Simulation summary

Formula  Symmetry  measured  Theory  V/N [Å³/atom]
bismuth telluroiodide (BiTeI)  R-3m  -  r²SCAN+rVV10  38.8
InBO2  P-6m2  -  r²SCAN+rVV10  14.6
YIrSe2S  Pnma  -  HSE06+D3  18.9
NaYB8  Cmmm  -  DFT-r2SCAN  10.2
Cu2MgSiSeS3  Cm  -  DFT-HSE06  19.7
VPd3  P63/mmc  VPd3 (I4/mmm): volume 14.34 Å³/atom (diffraction)  DFT-r2SCAN  14.5
ordered Zr0.5Ti0.5O2  Pc  -  r²SCAN+rVV10  10.9
ordered TiSe0.5S1.5  C2/m  -  r²SCAN+rVV10  20.1
double perovskite Sr2InSbO6  -  -  DFT-HSE06  13.3
Sc2Ti3O9  Cmc21  -  DFT-r2SCAN  12.0
layered perovskite calcium pyroniobate  P21  volume 12.75 Å³/atom (diffraction)  DFT-r2SCAN  12.7
titanium monoselenide (TiSe)  R-3m  TiSe (P63/mmc): volume 17.06 Å³/atom (diffraction)  DFT-r2SCAN  17.3
YIn11N12  P3m1  -  r²SCAN+rVV10  15.5
Rb3TlZn6O8  P21  -  DFT-r2SCAN  15.6
Dy3Cu3Sb4  I-43d  -  DFT-r2SCAN  21.7
KNiF5  P21  -  DFT-r2SCAN  13.2